Calculated properties

| crystal | space group | method | remark | result | measured |
|---|---|---|---|---|---|
| Ba2CaBi2 | No. 36 | HSE06 | - | calculated least direct gap 1.45 eV | - |
| HgGa2CrCl8 | P-4 | r2SCAN+U | - | calculated least direct gap 1.55 eV | - |
| Tl2Ni3S4 | No. 70 | PBE | - | calculated least direct gap 0.50 eV | - |
| RbBaI3 | R-3 | HSE06 | - | calculated least direct gap 5.07 eV | - |
| UO2Cl2 | Pnma | HSE06 | - | calculated least direct gap 3.43 eV | - |
| Ra2RuBr6 | No. 225 | HSE06 | - | calculated least direct gap 2.82 eV | - |
| Tl3PbCl5 | No. 76 | HSE06 | - | calculated least direct gap 3.93 eV | - |
| Ra2NdBiO6 | No. 12 | HSE06 | 4f levels left out | calculated least direct gap 3.89 eV | - |
| double perovskite LiLa2SbO6 | - | r2SCAN | - | calculated least direct gap 5.19 eV | - |
| RaCrF6 | R-3m | r2SCAN+rVV10 | - | calculated least direct gap 0.70 eV | - |
| Tl2Hg3Se3S | No. 9 | HSE06+D3 | - | calculated least direct gap 1.98 eV; density 9.06 g/cm³; energy above competing phases 0 meV/atom | - |
| Ba2YCuO4 | No. 123 | r2SCAN | - | calculated least direct gap 2.21 eV | - |
| KCdSb | No. 129 | HSEsol | - | calculated least direct gap 0.32 eV; density 4.87 g/cm³; energy above competing phases -86 meV/atom | - |
| NaCa2GdTe4 | No. 139 | r2SCAN | - | calculated least direct gap 1.69 eV | - |
| Rb2DyCuSe3 | No. 166 | HSE06 | 4f levels left out | calculated least direct gap 1.64 eV | - |
| RbPbCl3 | R-3 | r2SCAN+rVV10 | - | calculated least direct gap 4.16 eV | - |
| CdGaBO4 | No. 82 | r2SCAN | - | calculated least direct gap 3.21 eV | - |
| Li9BN4 | No. 12 | r2SCAN | - | calculated least direct gap 2.38 eV | - |
| Ba2ThS6 | P42/nmc | HSE06 | - | calculated least direct gap 2.33 eV | band gap 2.46 eV (optical measurement) |
| LiMnVO4 | No. 24 | r2SCAN+U | - | calculated least direct gap 2.93 eV | - |
| CsYO2 | No. 194 | HSE06 | - | calculated least direct gap 4.52 eV | - |
| AcBr3 | No. 176 | HSE06 | - | calculated least direct gap 5.20 eV | - |
| RbAlO2 | No. 227 | HSE06 | - | calculated least direct gap 5.07 eV; density 3.70 g/cm³; energy above competing phases 19 meV/atom | - |
| NbSiBr6Cl2 | C2/m | HSE06 | - | calculated least direct gap 2.02 eV | - |
| CsAu3S2 | No. 194 | HSEsol | - | calculated least direct gap 2.08 eV; calculated band gap with spin-orbit coupling 1.92 eV; density 6.46 g/cm³; energy above competing phases 35 meV/atom | - |
| CaFeO3 | P21/c | HSE06 | - | calculated least direct gap 1.50 eV; density 4.51 g/cm³ | - |
| TiFeCoAl | F-43m | HSE06 | - | calculated least direct gap 1.45 eV | - |
| antifluorite Rb2O | - | HSE06 | - | calculated least direct gap 3.36 eV | - |
| Li4InF7 | No. 216 | HSE06 | - | calculated least direct gap 8.11 eV | - |
| Rb2AlS2I | No. 65 | HSEsol | - | calculated least direct gap 4.14 eV; density 2.82 g/cm³; energy above competing phases 52 meV/atom | - |
| Y3RhTe4 | No. 9 | HSE06 | - | calculated least direct gap 1.05 eV | - |
| HgP2 | No. 33 | HSE06 | - | calculated least direct gap 2.10 eV | - |